With PBE+D3(BJ), we obtain for TaW3S8 (Pmm2) a density of 7.747 g/cm³, a mean distance to the nearest neighbour of 2.415 Å, a lattice constant a of 3.191 Å, a lattice constant b of 12.01 Å, a lattice constant c of 5.534 Å and a mean distance from the Ta site to its 6 nearest neighbours of 2.441 Å.

Measurements on As (grey, R-3m) find a density of 5.73 g/cm³ (293 K). With PBE+D3(BJ), we obtain for bcc As a density of 6.847 g/cm³, a mean distance to the nearest neighbour of 2.869 Å, a lattice constant a of 3.312 Å and a shortest distance from As to another atom of 2.869 Å.

When Cs3Bi (Fm-3m) is measured, the density is 4.92 g/cm³ (β) and a = 9.31 Å (powder, X-ray diffraction). Calculations on Cs3Bi (Fm-3m) with GGA-PBEsol yield a density of 5.193 g/cm³, a mean distance to the nearest neighbour of 3.981 Å, a lattice constant a of 9.195 Å and a mean distance from the Cs site to its 8 nearest neighbours of 3.981 Å.

Calculations on NaBiZr2O6 (P4/mmm) with GGA-PBEsol yield a density of 6.161 g/cm³, a mean distance to the nearest neighbour of 2.208 Å, a lattice constant a of 4.081 Å, a lattice constant c of 8.261 Å and a mean distance from the Na site to its 12 nearest neighbours of 3.033 Å.

With GGA-PBEsol, we obtain for TaNb7C8 (Fmm2) a density of 8.489 g/cm³, a mean distance to the nearest neighbour of 2.254 Å, a lattice constant a of 6.055 Å, a lattice constant b of 11.43 Å, a lattice constant c of 10.49 Å and a mean distance from the C site to its 6 nearest neighbours of 2.257 Å.

Calculations on CdBe3S2Se2 (P3m1) with GGA-PBE yield a density of 4.041 g/cm³, a mean distance to the nearest neighbour of 2.197 Å, a lattice constant a of 3.714 Å, a lattice constant c of 12.44 Å and a mean distance from the Be site to its 4 nearest neighbours of 2.231 Å.

Experimentally, CuS (covellite, P63/mmc) has a density of 4.64 g/cm³ (294.35 K, natural mineral). With GGA-PBE, we obtain for CuS (P42/mmc) a density of 4.319 g/cm³, a mean distance to the nearest neighbour of 2.305 Å, a lattice constant a of 3.499 Å, a lattice constant c of 6.003 Å and a mean distance from the S site to its 4 nearest neighbours of 2.305 Å.

Calculations on PbAl2ZrO6 (Imm2) with GGA-PBEsol yield a density of 7.090 g/cm³, a mean distance to the nearest neighbour of 1.966 Å, a lattice constant a of 5.367 Å, a lattice constant b of 7.436 Å, a lattice constant c of 5.263 Å and a mean distance from the Pb site to its 12 nearest neighbours of 2.687 Å.

Calculations on AgCuIn2 (P3m1) with GGA-PBEsol yield a density of 8.674 g/cm³, a mean distance to the nearest neighbour of 2.728 Å, a lattice constant a of 3.157 Å, a lattice constant c of 8.897 Å and a mean distance from the In site to its 12 nearest neighbours of 3.097 Å.

As measured, MoB2 (P6/mmm) has a density of 7.8 g/cm³ (hexagonal) and a = 3.05, c = 3.11 Å (C32). With GGA-PBE, we obtain for AlB2-type MoB2 a density of 7.401 g/cm³, a mean distance to the nearest neighbour of 1.969 Å, a lattice constant a of 3.025 Å, a lattice constant c of 3.328 Å and a shortest distance from Mo to another atom of 2.412 Å.

With PBE+D3(BJ), we obtain for CuAlOSe (Pmm2) a density of 4.176 g/cm³, a mean distance to the nearest neighbour of 2.035 Å, a lattice constant a of 2.921 Å, a lattice constant b of 4.020 Å, a lattice constant c of 6.281 Å and a mean distance from the Cu site to its 4 nearest neighbours of 2.547 Å.

Calculations on HfMoSe3Te (P3m1) with PBE+D3(BJ) yield a density of 7.835 g/cm³, a mean distance to the nearest neighbour of 2.635 Å, a lattice constant a of 3.444 Å, a lattice constant c of 13.18 Å and a mean distance from the Hf site to its 6 nearest neighbours of 2.755 Å.